Calculated properties

trigonal CsAl(SO4)2 (caesium aluminium sulfate) (P-3, trigonal) by GW (G0W0 from r2SCAN) => computed band-gap energy 9.52 eV
Ag2CoF5 (C2/c) by GGA-PBEsol => computed band-gap energy 0.18 eV
trigonal Ga5 Ir4 Li9 (P-3m1, trigonal) by r²SCAN => computed band-gap energy 0.00 eV
tetragonal B2 C1 S1 (P-4m2, tetragonal) by r²SCAN => computed band-gap energy 0.43 eV
triclinic F6 K1 Mn1 Na2 (P-1, triclinic) by r2SCAN+U => computed band-gap energy 1.76 eV
tetragonal Au1 Bi1 Y2 (I4/mmm, tetragonal) by r²SCAN => computed band-gap energy 0.00 eV
tetragonal C2 S1 Sr2 (P4/nmm, tetragonal), start: HSE06 by GW (G0W0 from HSE06) => computed band-gap energy 4.16 eV
orthorhombic Ag1 Au1 K2 O4 (Immm, orthorhombic) by HSE => computed band-gap energy 2.54 eV
orthorhombic Lu1 Rh1 S3 (Pnma, orthorhombic) by HSE => computed band-gap energy 1.03 eV
orthorhombic B1 Cu1 S2 (Pca21, orthorhombic) by DD-r2SCANH with spin-orbit coupling => computed band-gap energy 3.12 eV; vs lab value: B1 Cu1 S2 (I-42d): band gap 3.61 eV (powder, UV-Vis diffuse reflectance)
hexagonal F6 Lu1 Pb1 Rb1 (P-6, hexagonal) by HSE => computed band-gap energy 6.13 eV
alpha-germanium selenide by HSE => computed band-gap energy 0.75 eV; vs lab value: band gap 1.16 eV (orthorhombic)
rhombohedral Au3 Lu1 Te3 (R-3c, rhombohedral) by r2SCAN+rVV10 => computed band-gap energy 0.00 eV
rhombohedral Co5 Pt1 (R32, rhombohedral) by r²SCAN => computed band-gap energy 0.00 eV
YBiO2Br2 (P4/nmm) by HSE => computed band-gap energy 3.35 eV
LaScOSe2 (Pnma) by r2SCAN+rVV10 => computed band-gap energy 1.43 eV
KHSiO3 (Cmce) by DD-r2SCANH => computed band-gap energy 9.31 eV
Rb3VO4 (I-42m) by HSE => computed band-gap energy 5.11 eV
monoclinic Mn1 O6 Pd2 (Pm, monoclinic) by r2SCAN+U => computed band-gap energy 0.76 eV
Zn3Al2S6 (R3) by r2SCANh => computed band-gap energy 3.82 eV
monoclinic CaBrCl (calcium bromide chloride) (P21/c, monoclinic) by GGA-PBE => computed band-gap energy 5.16 eV
Ca3LuCu (Cmcm) by r²SCAN => computed band-gap energy 0.00 eV
orthorhombic ordered LiGa0.5Al0.5O2 (Pmn21, orthorhombic) by HSE => computed band-gap energy 5.73 eV
8H-silicon carbide (P63mc, hexagonal) by HSE => computed band-gap energy 2.65 eV; vs lab value: band gap 2.86 eV (8H, indirect, exciton gap)
CdMn2O3 (Cc) by r2SCAN+U => computed band-gap energy 0.35 eV
hexagonal LaF3 (lanthanum fluoride) (P63/m, hexagonal) by PBE0 => computed band-gap energy 10.54 eV; vs lab value: LaF3 (P-3c1): optical gap 10.1 eV (295 K, synchrotron VUV absorption edge)
hexagonal Li1 Ni1 Si1 (P63/mmc, hexagonal) by r²SCAN => computed band-gap energy 0.00 eV
orthorhombic N3 Nb2 (Pnma, orthorhombic) by GGA-PBE => computed band-gap energy 0.00 eV
tsumoite (bismuth monotelluride) by HSE => computed band-gap energy 0.00 eV
rhombohedral Na2HfF6 (sodium hexafluorohafnate) (R3, rhombohedral) by an optimally tuned hybrid with spin-orbit coupling => computed band-gap energy 13.02 eV
monoclinic Cs1 Sb1 Se4 Sr1 (P21, monoclinic) by r2SCAN+rVV10 => computed band-gap energy 1.74 eV
tetragonal Ba1 Bi1 K1 (P4/nmm, tetragonal) by r²SCAN => computed band-gap energy 0.78 eV